First-principles data

We ran LDA on tetragonal PbSn₂Mg₂Te₅ (space group I4mm) (ε_[110] = +1%, uniaxial) and found that its average volume per atom is 30 A^3/atom.
We ran rVV10 on triclinic C₂₄H₁₅F₆O₈SbS₈ (space group P1̄) and found that its average volume per atom is 12 A^3/atom.
When CoPd (space group P4/mmm) is calculated with LDA, the average volume per atom is 12 A^3/atom.
When tetragonal TaVN (space group P4/nmm) is calculated with r²SCAN, the average volume per atom is 12 A^3/atom.
When tetragonal Y₃Ru₂Pb (space group P4/mmm) is calculated with HSE12s+SOC, the average volume per atom is 22 A^3/atom.
When tetragonal ScPb₂TaO₆ (space group P4/mmm) (external pressure of 16 GPa) is calculated with PET-MAD-S 1.6 (machine-learned potential), the average volume per atom is 12 A^3/atom.
We ran r²SCAN+D3(BJ) on ZrSn2S4Se2 (space group Cm) (+2.4% uniaxial strain along [010]) and found that its average volume per atom is 25 A^3/atom.
We ran GGA-PBEsol on MgZrCuRh (space group P-42m) and found that its average volume per atom is 16 A^3/atom.
When rhombohedral Y₂MnZrS₆ (space group R3) (+1.6% biaxial strain parallel to (101̄0)) is calculated with r²SCAN, the average volume per atom is 23 A^3/atom.
When monoclinic ordered Al₀.₅Ga₀.₅TaO₄ (space group Cm) is calculated with r²SCAN, the average volume per atom is 12 A^3/atom.
We ran GGA-PBEsol on Ga3Al3P4N2 (space group P3m1) and found that its average volume per atom is 17 A^3/atom.
When orthorhombic La₂Pt₃Ag₃ (space group Amm2) is calculated with MACE-MPA-0 (machine-learned potential), the average volume per atom is 22 A^3/atom.
We ran SevenNet-0 (machine-learned potential) on rhombohedral BaPdMnGa (space group R3m) and found that its average volume per atom is 25 A^3/atom.
We ran PET-MAD-S 1.6+D3(BJ) (machine-learned potential) on monoclinic GeI₄ (space group C2/c) and found that its average volume per atom is 42 A^3/atom. Experimentally, GeI4 (Pa-3) has a volume of 42.02 Å³/atom (diffraction).
We ran HSE on orthorhombic ordered YGa₂Sc₀.₅Al₀.₅N₄ (space group Amm2) (ε_[001] = -2%, uniaxial) and found that its average volume per atom is 13 A^3/atom.
When Mg2CdZn2Se5 (space group I-4m2) (+1.2% uniaxial strain along [100]) is calculated with r²SCAN, the average volume per atom is 25 A^3/atom.
When monoclinic ScBiRu₂O₆ (space group C2/m) is calculated with r²SCAN, the average volume per atom is 12 A^3/atom.
We ran PET-OMAD-S (machine-learned potential) on rhombohedral AgSbSeS (space group R3m) and found that its average volume per atom is 21 A^3/atom.
When monoclinic ordered Hf₀.₅Zr₀.₅Mo₂O₈ (space group C2/m) (ε_[100] = +2%, uniaxial) is calculated with GGA-PBEsol, the average volume per atom is 17 A^3/atom.
We ran GGA-PBEsol on Mo4CrMn3 (space group P4/mmm) (+1% biaxial strain in the (001) plane) and found that its average volume per atom is 13 A^3/atom.
When monoclinic Mo₂WRu₄Co (space group C2/m) (external pressure of 5 GPa) is calculated with PET-MAD-S 1.6 (machine-learned potential), the average volume per atom is 14 A^3/atom.
When cubic NiCo₂S₄ (space group Fd3̄m) (-1% biaxial strain parallel to (001)) is calculated with r²SCAN, the average volume per atom is 14 A^3/atom.
We ran r²SCAN on Ga2In2P3As (space group Cmm2) (P1 order) and found that its average volume per atom is 24 A^3/atom.
When La2Cr2CSi2 (space group I4/mmm) is calculated with r²SCAN+rVV10, the average volume per atom is 18 A^3/atom.